{"formula": "ordered InAs0.5Sb0.5", "sg": "P-4m2", "case": "neutral missing As atom, 32-atom cell, from the pure elements", "xc": "DFT (r2SCAN)", "defect formation energy [eV]": 2.96}
{"formula": "BiSb3Se3Te3", "sg": "P1", "case": "neutral antisite Se on the Sb sublattice (next to 3 Se and 3 Te), 30-atom cell, from the pure elements", "xc": "DFT (r2SCAN)", "remark": "doubtful: it includes the strain energy of another functional's geometry", "defect formation energy [eV]": 1.36}
{"formula": "zinc-blende CdTe", "sg": "F-43m", "measured": "band gap 1.47 eV (direct)", "xc": "HSE06@PBE", "computed band gap [eV]": 1.47}
{"formula": "Nb3Cl8", "sg": "P-3m1", "case": "sheet, 3 layers", "xc": "DFT (LDA)", "density of states within about 0.2 eV of the Fermi level [states/eV per atom]": 0.464}
{"formula": "Cd2HgSeTe2", "sg": "P3m1", "case": "(11-20) surface, 6.8 Å film", "xc": "DFT-PBEsol", "surface energy [J/m2]": 0.26}
{"formula": "Fe", "sg": "Fm-3m", "case": "(001) surface, 18.7 Å film", "measured": "Fe (δ, Im-3m): mean surface energy 2.22 J/m² (high temperature, near melting point)", "xc": "DFT-PBE", "remark": "doubtful: it includes the strain energy of another functional's geometry", "surface energy [J/m2]": 3.43}
{"formula": "Pb2STe", "sg": "Pmm2", "xc": "DFT (r2SCAN)", "volume [Å³/atom]": 31.9}
{"formula": "TaNbCN", "sg": "P3m1", "case": "(11-20) surface, 4.5 Å film", "xc": "DFT (r2SCAN)", "work function [eV]": 4.05}
{"formula": "NbSSe", "sg": "P-3m1", "xc": "GFN1-xTB (tight binding)", "remark": "doubtful: it relaxed to a cell whose proportions differ from the given one's by over 8%", "density of states within about 0.4 eV of the Fermi level [states/eV per atom]": 1.031}
{"formula": "cubic BaRuO3", "xc": "DFT (r2SCAN)", "density of states within about 0.4 eV of the Fermi level [states/eV per atom]": 0.300, "spin polarisation near the Fermi level [%]": -40.66, "largest spin moment on one atom [μB]": 1.166}
{"formula": "B5N2P2As", "sg": "Cm", "case": "neutral missing As atom, 40-atom cell, from the pure elements", "xc": "PET-OMat-S (machine-learned potential)", "defect formation energy [eV]": 2.39}
{"formula": "(001)-oriented rock-salt TiC surface", "sg": "Fm-3m", "case": "10.7 Å film", "xc": "WC", "computed band gap [eV]": 0.00}
{"formula": "Ti4CN", "sg": "Cmmm", "case": "neutral missing C atom, 24-atom cell", "xc": "DFT (LDA)", "mean outward shift of the defect site's first shell of neighbours [Å]": 0.002, "largest shift of a host atom [Å]": 0.029}
{"formula": "(100)-oriented TiTaSi2 surface", "sg": "Immm", "case": "3.6 Å film", "xc": "WC", "remark": "doubtful: it includes the strain energy of another functional's geometry", "surface energy [J/m2]": 2.28}
{"formula": "Cu2TlSe2", "sg": "I4/mmm", "case": "(101) surface, 3.7 Å film", "xc": "PET-MAD-S 1.6 (machine-learned potential)", "surface energy [J/m2]": 0.37}
{"formula": "La4Pt4Bi3Sb", "sg": "P-43m", "xc": "DFT-PBEsol", "shear modulus (Hill average) [GPa]": 35.74, "Young's modulus (Hill average) [GPa]": 94.74, "highest zone-centre vibration of the computed cell [cm⁻¹]": 159.0, "energy of mixing from LaPtBi and LaPtSb in the F-43m structure [meV/atom]": 0.094, "Poisson's ratio (Hill average)": 0.326, "longitudinal speed of sound in a polycrystal [km/s]": 3.574}
{"formula": "PtSe2", "case": "neutral missing Pt atom in a sheet, 36-atom cell, Pt-rich", "xc": "MACE-MPA-0 (machine-learned potential)", "defect formation energy [eV]": 3.28}
{"formula": "(001)-oriented B-Ta2O5 surface", "case": "5.4 Å film", "measured": "bulk Ta2O5 (phase not stated): band gap 3.9 eV", "xc": "HSE06@PBE", "computed band gap [eV]": 4.48}
{"formula": "GeBi4Te7", "sg": "P-3m1", "case": "neutral native Te interstitial, 36-atom cell", "measured": "undoped GeBi4Te7 (layered, alternating Bi2Te3 quintuple and GeBi2Te4 septuple layers, PbBi4Te7 type, P-3m1): band gap 0.17 eV (single crystal, 23 K, ARPES)", "xc": "PBE0@PBE", "computed widest gap near the Fermi level [eV]": 1.227, "computed gap between filled and empty levels [eV]": 1.227}
{"formula": "(11-20)-oriented TlAlPAs surface", "sg": "P3m1", "case": "8.2 Å film", "xc": "optB86b-vdW", "electron affinity [eV]": 4.30}
{"formula": "CdCoCl4", "sg": "C2/m", "case": "ultrathin sheet, 2 layers", "xc": "rev-vdW-DF2", "cleavage energy [J/m2]": 0.22}
{"formula": "(010)-oriented γ-Y2Si2O7 surface", "sg": "P21/c", "case": "5.4 Å film", "xc": "HSE06@PBE", "computed band gap [eV]": 5.41}
{"formula": "Sn3S2Se4", "case": "Fe on the Sn site (next to 3 S and 3 Se) in a sheet, 1 in 9", "xc": "hybrid DFT (HSE06)", "electron affinity [eV]": 5.18}
{"formula": "InGa3Al2N6", "sg": "P-4m2", "case": "Hg substituting for In, 1 in 4", "xc": "DFT-PBE", "lattice constant a [Å]": 3.226, "lattice constant c [Å]": 13.90, "mean distance from the doped site to its 4 nearest neighbours [Å]": 2.253, "change in volume per atom [%]": 0.328}
{"formula": "(001)-oriented NbIrSi surface", "sg": "Pnma", "case": "14.5 Å film", "xc": "DFT (r2SCAN)", "computed band gap [eV]": 0.00}
{"formula": "MnCoAlSi", "sg": "F-43m", "xc": "DFT-PBE", "remark": "doubtful", "density of states within about 0.2 eV of the Fermi level [states/eV per atom]": 0.724}
{"formula": "β-GaS", "sg": "P63/mmc", "measured": "smallest direct gap 2.79 eV (powder, diffuse reflectance)", "xc": "r2SCAN+D3(BJ)", "computed smallest direct gap [eV]": 2.272}
{"formula": "Ti2NbAl9", "sg": "P-1", "case": "neutral missing Al atom (site 2 of 4), 24-atom cell, from the pure elements", "xc": "DFT-PBE", "remark": "doubtful: it relaxed to a cell whose proportions differ from the given one's by over 8%", "defect formation energy [eV]": 2.71}
{"formula": "GaZnInO4", "sg": "R3m", "case": "P on the O site (next to 1 Ga and 3 In), 1 in 16", "xc": "DFT (LDA)", "remark": "doubtful: it includes the strain energy of another functional's geometry", "substitution energy [eV]": 7.08}
{"formula": "Bi2Se3", "case": "Cl on the Se site (6-fold site) in a sheet, under +1% of biaxial strain in its plane, 8.33% Cl", "xc": "SCAN", "remark": "doubtful: the moment doesn't fit the electron count, so bands are partly filled on this k-mesh", "computed widest gap near the Fermi level [eV]": 0.745, "computed gap between filled and empty levels [eV]": 0.000}
{"formula": "gamma-Nb4N3", "xc": "PET-OMat-S (machine-learned potential)", "energy of formation [eV/atom]": -0.94}
{"formula": "InGa2AsSb2", "sg": "P3m1", "case": "neutral missing Sb atom (next to 4 Ga), 24-atom cell", "xc": "DFT-PBEsol", "mean outward shift of the defect site's first shell of neighbours [Å]": -0.186, "largest shift of a host atom [Å]": 0.832}